Simulation summary

1. Sc2MoO6 (space group P321, trigonal), temperature: 300: Boltzmann equation in the hybrid HSE06 mean lattice thermal conductivity at 300 K by the Boltzmann equation in HSE06 2.70 W/(m K), lattice thermal conductivity in HSE06 at 300 K in the worst direction 2.54 W/(m K), ratio of the best direction's lattice thermal conductivity to the worst's at 300 K by the Boltzmann equation in HSE06 1.09, mean width of the phonons, as a share of their frequency, at 300 K by the Boltzmann equation in HSE06 4.51 %, share of the lattice thermal conductivity that is tunnelling between modes at 300 K by the Boltzmann equation in HSE06 29.92 %
2. HoCrO3 (space group Pnma), temperature: 300: Boltzmann equation in the hybrid HSE06 (remark: without scattering by spins) mean lattice thermal conductivity at 300 K by the Boltzmann equation in HSE06 9.08 W/(m K), lattice thermal conductivity in its worst direction at 300 K by the Boltzmann equation in HSE06 8.62 W/(m K), ratio of the best direction's lattice thermal conductivity to the worst's at 300 K by the Boltzmann equation in HSE06 1.12
3. half-Heusler LuNiSb (space group F-43m), temperature: 300: Boltzmann equation in the hybrid HSE06 mean lattice thermal conductivity at 300 K by the Boltzmann equation in HSE06 10.84 W/(m K), lattice thermal conductivity in its worst direction at 300 K by the Boltzmann equation in HSE06 10.84 W/(m K), ratio of the best direction's lattice thermal conductivity to the worst's at 300 K by the Boltzmann equation in HSE06 1.00, mean width of the phonons, as a share of their frequency, at 300 K by the Boltzmann equation in HSE06 0.80 %, share of the lattice thermal conductivity that is tunnelling between modes at 300 K by the Boltzmann equation in HSE06 0.48 %; vs observed: thermal conductivity 5.9 W/(m K) (polycrystal, 300 K, less the electrons' part, laser flash)
4. InGeTe3 (space group R-3, rhombohedral), temperature: 300: Boltzmann equation in the hybrid HSE06+D3 (remark: relaxed again to a c axis 8% shorter than its try's) mean lattice thermal conductivity at 300 K by the Boltzmann equation in HSE06 1.55 W/(m K), lattice thermal conductivity in HSE06 at 300 K in the worst direction 0.81 W/(m K), ratio of the best direction's lattice thermal conductivity to the worst's at 300 K by the Boltzmann equation in HSE06 2.39, mean width of the phonons, as a share of their frequency, at 300 K by the Boltzmann equation in HSE06 2.97 %, share of the lattice thermal conductivity that is tunnelling between modes at 300 K by the Boltzmann equation in HSE06 7.40 %; vs observed: thermal conductivity 0.75 W/(m K) (polycrystal, 95% dense, 295 K, laser flash)
5. BaSr2UN4 (space group Fmm2, orthorhombic), temperature: 300: Boltzmann equation in the hybrid HSE06 mean lattice thermal conductivity at 300 K by the Boltzmann equation in HSE06 4.04 W/(m K), lattice thermal conductivity in its worst direction at 300 K by the Boltzmann equation in HSE06 3.04 W/(m K), ratio of the best direction's lattice thermal conductivity to the worst's at 300 K by the Boltzmann equation in HSE06 1.88, mean width of the phonons, as a share of their frequency, at 300 K by the Boltzmann equation in HSE06 2.84 %, share of the lattice thermal conductivity that is tunnelling between modes at 300 K by the Boltzmann equation in HSE06 5.74 %
6. Gd2TiO5 (space group Pnma), temperature: 300: Boltzmann equation in the hybrid HSE06 (remark: without scattering by spins) mean lattice thermal conductivity at 300 K by the Boltzmann equation in HSE06 6.21 W/(m K), lattice thermal conductivity in its worst direction at 300 K by the Boltzmann equation in HSE06 4.86 W/(m K), ratio of the best direction's lattice thermal conductivity to the worst's at 300 K by the Boltzmann equation in HSE06 1.76
7. SrPbO2 (space group P2_1/m, monoclinic), temperature: 300: Boltzmann equation in the hybrid HSE06+D3 (remark: relaxed again to a c axis 8% shorter than its try's) mean lattice thermal conductivity at 300 K by the Boltzmann equation in HSE06 4.54 W/(m K), lattice thermal conductivity in its worst direction at 300 K by the Boltzmann equation in HSE06 1.42 W/(m K), ratio of the best direction's lattice thermal conductivity to the worst's at 300 K by the Boltzmann equation in HSE06 5.79, mean width of the phonons, as a share of their frequency, at 300 K by the Boltzmann equation in HSE06 3.08 %, share of the lattice thermal conductivity that is tunnelling between modes at 300 K by the Boltzmann equation in HSE06 3.97 %
8. Zn2WO4(SeO3) (space group P2_1, monoclinic), temperature: 300: Boltzmann equation in the hybrid HSE06 mean lattice thermal conductivity at 300 K by the Boltzmann equation in HSE06 0.99 W/(m K), lattice thermal conductivity in its worst direction at 300 K by the Boltzmann equation in HSE06 0.80 W/(m K), ratio of the best direction's lattice thermal conductivity to the worst's at 300 K by the Boltzmann equation in HSE06 1.62, mean width of the phonons, as a share of their frequency, at 300 K by the Boltzmann equation in HSE06 5.26 %, share of the lattice thermal conductivity that is tunnelling between modes at 300 K by the Boltzmann equation in HSE06 34.80 %
9. ordered Mg0.5Zn0.5Se0.5S0.5 (space group P3m1, trigonal), temperature: 300: Boltzmann equation in the hybrid HSE06 mean lattice thermal conductivity at 300 K by the Boltzmann equation in HSE06 12.41 W/(m K), lattice thermal conductivity in HSE06 at 300 K in the worst direction 12.2 W/(m K), ratio of the best direction's lattice thermal conductivity to the worst's at 300 K by the Boltzmann equation in HSE06 1.06, mean width of the phonons, as a share of their frequency, at 300 K by the Boltzmann equation in HSE06 1.60 %, share of the lattice thermal conductivity that is tunnelling between modes at 300 K by the Boltzmann equation in HSE06 1.00 %
10. Na3MoO4 (space group Pmn21), temperature: 300: Boltzmann equation in the hybrid HSE06 (remark: without scattering by spins, k-mesh untested) mean lattice thermal conductivity at 300 K by the Boltzmann equation in HSE06 3.65 W/(m K), lattice thermal conductivity in its worst direction at 300 K by the Boltzmann equation in HSE06 2.98 W/(m K), ratio of the best direction's lattice thermal conductivity to the worst's at 300 K by the Boltzmann equation in HSE06 1.35
11. CsMgScS3 (space group Cmcm, orthorhombic), temperature: 300: Boltzmann equation in the hybrid HSE06 mean lattice thermal conductivity at 300 K by the Boltzmann equation in HSE06 2.05 W/(m K), lattice thermal conductivity in its worst direction at 300 K by the Boltzmann equation in HSE06 0.61 W/(m K), ratio of the best direction's lattice thermal conductivity to the worst's at 300 K by the Boltzmann equation in HSE06 5.06, mean width of the phonons, as a share of their frequency, at 300 K by the Boltzmann equation in HSE06 2.84 %, share of the lattice thermal conductivity that is tunnelling between modes at 300 K by the Boltzmann equation in HSE06 7.84 %
12. CsAlF4 (space group P-62m, hexagonal), temperature: 300: Boltzmann equation in the hybrid HSE06 mean lattice thermal conductivity at 300 K by the Boltzmann equation in HSE06 1.62 W/(m K), lattice thermal conductivity in its worst direction at 300 K by the Boltzmann equation in HSE06 0.47 W/(m K), ratio of the best direction's lattice thermal conductivity to the worst's at 300 K by the Boltzmann equation in HSE06 8.44, mean width of the phonons, as a share of their frequency, at 300 K by the Boltzmann equation in HSE06 5.14 %, share of the lattice thermal conductivity that is tunnelling between modes at 300 K by the Boltzmann equation in HSE06 15.83 %
13. trirutile-type Bi2MgO6, temperature: 300: Boltzmann equation in the hybrid HSE06 mean lattice thermal conductivity at 300 K by the Boltzmann equation in HSE06 13.98 W/(m K), lattice thermal conductivity in its worst direction at 300 K by the Boltzmann equation in HSE06 13.43 W/(m K), ratio of the best direction's lattice thermal conductivity to the worst's at 300 K by the Boltzmann equation in HSE06 1.12, mean width of the phonons, as a share of their frequency, at 300 K by the Boltzmann equation in HSE06 1.31 %, share of the lattice thermal conductivity that is tunnelling between modes at 300 K by the Boltzmann equation in HSE06 2.01 %
14. MgZr(BO3)2 (space group R-3), temperature: 300: Boltzmann equation in the hybrid HSE06 mean lattice thermal conductivity at 300 K by the Boltzmann equation in HSE06 8.72 W/(m K), lattice thermal conductivity in its worst direction at 300 K by the Boltzmann equation in HSE06 7.03 W/(m K), ratio of the best direction's lattice thermal conductivity to the worst's at 300 K by the Boltzmann equation in HSE06 1.36, mean width of the phonons, as a share of their frequency, at 300 K by the Boltzmann equation in HSE06 1.29 %, share of the lattice thermal conductivity that is tunnelling between modes at 300 K by the Boltzmann equation in HSE06 3.45 %
15. BaTa2O3(PO4)2 (space group R-3c, rhombohedral), temperature: 300: Boltzmann equation in the hybrid HSE06 mean lattice thermal conductivity at 300 K by the Boltzmann equation in HSE06 1.24 W/(m K), lattice thermal conductivity in its worst direction at 300 K by the Boltzmann equation in HSE06 0.91 W/(m K), ratio of the best direction's lattice thermal conductivity to the worst's at 300 K by the Boltzmann equation in HSE06 1.55, mean width of the phonons, as a share of their frequency, at 300 K by the Boltzmann equation in HSE06 5.42 %, share of the lattice thermal conductivity that is tunnelling between modes at 300 K by the Boltzmann equation in HSE06 35.89 %
16. defect chalcopyrite ZnGa2Te4, temperature: 300, grain: 1: Boltzmann equation in the hybrid HSE06 mean lattice thermal conductivity at 300 K by the Boltzmann equation in HSE06 5.25 W/(m K), lattice thermal conductivity in its worst direction at 300 K by the Boltzmann equation in HSE06 4.89 W/(m K), ratio of the best direction's lattice thermal conductivity to the worst's at 300 K by the Boltzmann equation in HSE06 1.22, mean width of the phonons, as a share of their frequency, at 300 K by the Boltzmann equation in HSE06 0.84 %, share of the lattice thermal conductivity that is tunnelling between modes at 300 K by the Boltzmann equation in HSE06 0.77 %, mean lattice thermal conductivity in grains of 1 nm at 300 K by the Boltzmann equation in HSE06 0.272 W/(m K)
17. CuHg2BSe4 (space group I-4), temperature: 300: Boltzmann equation in the hybrid HSE06 mean lattice thermal conductivity at 300 K by the Boltzmann equation in HSE06 0.835 W/(m K), lattice thermal conductivity in its worst direction at 300 K by the Boltzmann equation in HSE06 0.83 W/(m K), ratio of the best direction's lattice thermal conductivity to the worst's at 300 K by the Boltzmann equation in HSE06 1.01, mean width of the phonons, as a share of their frequency, at 300 K by the Boltzmann equation in HSE06 3.98 %, share of the lattice thermal conductivity that is tunnelling between modes at 300 K by the Boltzmann equation in HSE06 11.10 %
18. LaYO2(O2) (space group Cm), temperature: 300: Boltzmann equation in the hybrid HSE06 mean lattice thermal conductivity at 300 K by the Boltzmann equation in HSE06 7.38 W/(m K), lattice thermal conductivity in its worst direction at 300 K by the Boltzmann equation in HSE06 5.99 W/(m K), ratio of the best direction's lattice thermal conductivity to the worst's at 300 K by the Boltzmann equation in HSE06 1.38, mean width of the phonons, as a share of their frequency, at 300 K by the Boltzmann equation in HSE06 2.14 %, share of the lattice thermal conductivity that is tunnelling between modes at 300 K by the Boltzmann equation in HSE06 2.71 %
19. Ca2Hf7O16 (space group R-3), temperature: 300: Boltzmann equation in the hybrid HSE06 mean lattice thermal conductivity at 300 K by the Boltzmann equation in HSE06 4.42 W/(m K), lattice thermal conductivity in its worst direction at 300 K by the Boltzmann equation in HSE06 4.27 W/(m K), ratio of the best direction's lattice thermal conductivity to the worst's at 300 K by the Boltzmann equation in HSE06 1.05, mean width of the phonons, as a share of their frequency, at 300 K by the Boltzmann equation in HSE06 2.82 %, share of the lattice thermal conductivity that is tunnelling between modes at 300 K by the Boltzmann equation in HSE06 14.39 %
20. Mg2ZnP2 (space group P3m1), temperature: 300: Boltzmann equation in the hybrid HSE06 mean lattice thermal conductivity at 300 K by the Boltzmann equation in HSE06 1.99 W/(m K), lattice thermal conductivity in its worst direction at 300 K by the Boltzmann equation in HSE06 1.45 W/(m K), ratio of the best direction's lattice thermal conductivity to the worst's at 300 K by the Boltzmann equation in HSE06 1.56, mean width of the phonons, as a share of their frequency, at 300 K by the Boltzmann equation in HSE06 4.77 %, share of the lattice thermal conductivity that is tunnelling between modes at 300 K by the Boltzmann equation in HSE06 12.31 %
21. InSiO3 (space group P-31m, trigonal), temperature: 300: Boltzmann equation in the hybrid HSE06 mean lattice thermal conductivity at 300 K by the Boltzmann equation in HSE06 27.10 W/(m K), lattice thermal conductivity in its worst direction at 300 K by the Boltzmann equation in HSE06 20.09 W/(m K), ratio of the best direction's lattice thermal conductivity to the worst's at 300 K by the Boltzmann equation in HSE06 1.52, mean width of the phonons, as a share of their frequency, at 300 K by the Boltzmann equation in HSE06 0.90 %, share of the lattice thermal conductivity that is tunnelling between modes at 300 K by the Boltzmann equation in HSE06 1.00 %
22. LiGaS2 (space group Pna2_1, orthorhombic), temperature: 300: Boltzmann equation in the hybrid HSE06 mean lattice thermal conductivity at 300 K by the Boltzmann equation in HSE06 12.04 W/(m K), lattice thermal conductivity in its worst direction at 300 K by the Boltzmann equation in HSE06 10.76 W/(m K), ratio of the best direction's lattice thermal conductivity to the worst's at 300 K by the Boltzmann equation in HSE06 1.26, mean width of the phonons, as a share of their frequency, at 300 K by the Boltzmann equation in HSE06 0.92 %, share of the lattice thermal conductivity that is tunnelling between modes at 300 K by the Boltzmann equation in HSE06 1.28 %; vs observed: thermal conductivity 10.06 W/(m K) (along c, 296.6 K, laser flash)
23. CuGeAsTe (space group R3m), temperature: 300: Boltzmann equation in the hybrid HSE06 (remark: without scattering by electrons; metallic, and in good metals electrons carry most of the heat; the lattice part leaves out scattering by electrons, so may be too high) mean lattice thermal conductivity at 300 K by the Boltzmann equation in HSE06 12.12 W/(m K), lattice thermal conductivity in its worst direction at 300 K by the Boltzmann equation in HSE06 10.61 W/(m K), ratio of the best direction's lattice thermal conductivity to the worst's at 300 K by the Boltzmann equation in HSE06 1.21
24. BaCaMgBi2 (space group Cmc2_1, orthorhombic), temperature: 300: Boltzmann equation in the hybrid HSE06 mean lattice thermal conductivity at 300 K by the Boltzmann equation in HSE06 1.60 W/(m K), lattice thermal conductivity in its worst direction at 300 K by the Boltzmann equation in HSE06 1.15 W/(m K), ratio of the best direction's lattice thermal conductivity to the worst's at 300 K by the Boltzmann equation in HSE06 1.86, mean width of the phonons, as a share of their frequency, at 300 K by the Boltzmann equation in HSE06 1.74 %, share of the lattice thermal conductivity that is tunnelling between modes at 300 K by the Boltzmann equation in HSE06 5.22 %
25. ordered ZnSn0.5Si0.5P2 (space group I-4, tetragonal), temperature: 300: Boltzmann equation in the hybrid HSE06 mean lattice thermal conductivity at 300 K by the Boltzmann equation in HSE06 27.36 W/(m K), lattice thermal conductivity in its worst direction at 300 K by the Boltzmann equation in HSE06 25.61 W/(m K), ratio of the best direction's lattice thermal conductivity to the worst's at 300 K by the Boltzmann equation in HSE06 1.10, mean width of the phonons, as a share of their frequency, at 300 K by the Boltzmann equation in HSE06 0.80 %, share of the lattice thermal conductivity that is tunnelling between modes at 300 K by the Boltzmann equation in HSE06 0.27 %
26. antiperovskite Ca3SnO, temperature: 300: Boltzmann equation in the hybrid HSE06 mean lattice thermal conductivity at 300 K by the Boltzmann equation in HSE06 6.25 W/(m K), lattice thermal conductivity in its worst direction at 300 K by the Boltzmann equation in HSE06 6.25 W/(m K), ratio of the best direction's lattice thermal conductivity to the worst's at 300 K by the Boltzmann equation in HSE06 1.00, mean width of the phonons, as a share of their frequency, at 300 K by the Boltzmann equation in HSE06 1.73 %, share of the lattice thermal conductivity that is tunnelling between modes at 300 K by the Boltzmann equation in HSE06 4.09 %; vs observed: Ca3SnO (Pm-3m): thermal conductivity 1.7 W/(m K) (polycrystal, doped, 290 K, four-contact measurement)
27. cubic double perovskite Ba2MgWO6, temperature: 300: Boltzmann equation in the hybrid HSE06 mean lattice thermal conductivity at 300 K by the Boltzmann equation in HSE06 6.59 W/(m K), lattice thermal conductivity in its worst direction at 300 K by the Boltzmann equation in HSE06 6.59 W/(m K), ratio of the best direction's lattice thermal conductivity to the worst's at 300 K by the Boltzmann equation in HSE06 1.00, mean width of the phonons, as a share of their frequency, at 300 K by the Boltzmann equation in HSE06 1.83 %, share of the lattice thermal conductivity that is tunnelling between modes at 300 K by the Boltzmann equation in HSE06 5.20 %
28. Cu2ZnSiS4 (space group Pmn21), temperature: 300: Boltzmann equation in the hybrid HSE06 mean lattice thermal conductivity at 300 K by the Boltzmann equation in HSE06 6.21 W/(m K), lattice thermal conductivity in its worst direction at 300 K by the Boltzmann equation in HSE06 5.24 W/(m K), ratio of the best direction's lattice thermal conductivity to the worst's at 300 K by the Boltzmann equation in HSE06 1.31, mean width of the phonons, as a share of their frequency, at 300 K by the Boltzmann equation in HSE06 2.64 %, share of the lattice thermal conductivity that is tunnelling between modes at 300 K by the Boltzmann equation in HSE06 2.50 %
29. CaGa4O7 (space group C2/c, monoclinic), temperature: 300: Boltzmann equation in the hybrid HSE06 mean lattice thermal conductivity at 300 K by the Boltzmann equation in HSE06 8.45 W/(m K), lattice thermal conductivity in its worst direction at 300 K by the Boltzmann equation in HSE06 7.14 W/(m K), ratio of the best direction's lattice thermal conductivity to the worst's at 300 K by the Boltzmann equation in HSE06 1.55, mean width of the phonons, as a share of their frequency, at 300 K by the Boltzmann equation in HSE06 1.20 %, share of the lattice thermal conductivity that is tunnelling between modes at 300 K by the Boltzmann equation in HSE06 5.39 %
30. ZrGeTe4 (space group Cmc21), temperature: 300: Boltzmann equation in the hybrid HSE06+D3 mean lattice thermal conductivity at 300 K by the Boltzmann equation in HSE06 3.99 W/(m K), lattice thermal conductivity in its worst direction at 300 K by the Boltzmann equation in HSE06 1.78 W/(m K), ratio of the best direction's lattice thermal conductivity to the worst's at 300 K by the Boltzmann equation in HSE06 3.95, mean width of the phonons, as a share of their frequency, at 300 K by the Boltzmann equation in HSE06 1.10 %, share of the lattice thermal conductivity that is tunnelling between modes at 300 K by the Boltzmann equation in HSE06 2.00 %
31. Ag2CdSiS4 (space group I-4), temperature: 300: Boltzmann equation in the hybrid HSE06 mean lattice thermal conductivity at 300 K by the Boltzmann equation in HSE06 0.77 W/(m K), lattice thermal conductivity in its worst direction at 300 K by the Boltzmann equation in HSE06 0.70 W/(m K), ratio of the best direction's lattice thermal conductivity to the worst's at 300 K by the Boltzmann equation in HSE06 1.15, mean width of the phonons, as a share of their frequency, at 300 K by the Boltzmann equation in HSE06 5.19 %, share of the lattice thermal conductivity that is tunnelling between modes at 300 K by the Boltzmann equation in HSE06 16.02 %
32. ScV2O6 (space group Cm, monoclinic), temperature: 300: Boltzmann equation in the hybrid HSE06 (remark: without scattering by spins) mean lattice thermal conductivity at 300 K by the Boltzmann equation in HSE06 2.76 W/(m K), lattice thermal conductivity in its worst direction at 300 K by the Boltzmann equation in HSE06 1.74 W/(m K), ratio of the best direction's lattice thermal conductivity to the worst's at 300 K by the Boltzmann equation in HSE06 2.00